According to DFT-PBE, Ge1 Sn3 (space group No. 115) (under biaxial strain of -2.4% in the (001) plane) has a minimum optical phonon frequency ω_min at the Γ point (imaginary modes negative) of 40.26 cm-1.

According to PBE+D3(BJ), Mo1 S2 Se2 W1 (space group No. 156) has an atomic volume of 18.4 Å3/atom.

At the MACE-MPA-0 (machine-learned potential) level, Fe1 Ni6 Pt1 (space group No. 123) shows a B_0 of 212 GPa.

At the DFT-r2SCAN level, Hf2NbTa2C5 (space group Imm2) shows a crystallographic density D_x of 12.45 g/cm^3, a mean nearest-neighbour distance of 2.246 angstrom, a lattice parameter along the a axis of 3.205 angstrom, a lattice parameter b of 4.532 angstrom, a length of lattice vector c of 16.02 angstrom and a Hf-site bond length averaged over the 6 nearest neighbours of 2.285 angstrom.

As measured, Ag2O (Pn-3m) has a volume of 17.98 Å³/atom (diffraction). According to MACE-MPA-0 (machine-learned potential), cubic Ag2O (space group Pn-3m) has an atomic volume of 18.8 Å3/atom.

According to rVV10, Hg1 O4 Pb3 (space group No. 123) (remark: without LO-TO splitting) has an ω_max(Γ) of 363 cm-1.

At the DFT-PBEsol level, a two-dimensional crystal of Pd1 Pt1 S2 Se2 (uniaxial ε = +0.75% along the shortest lattice translation) shows a valence band maximum below the vacuum level of 5.34 eV.

At the optB88-vdW level, C1 Ge7 (space group No. 12) (remark: doubtful: it includes the strain energy of another functional's geometry) shows an E_f of 0.30 eV atom⁻¹.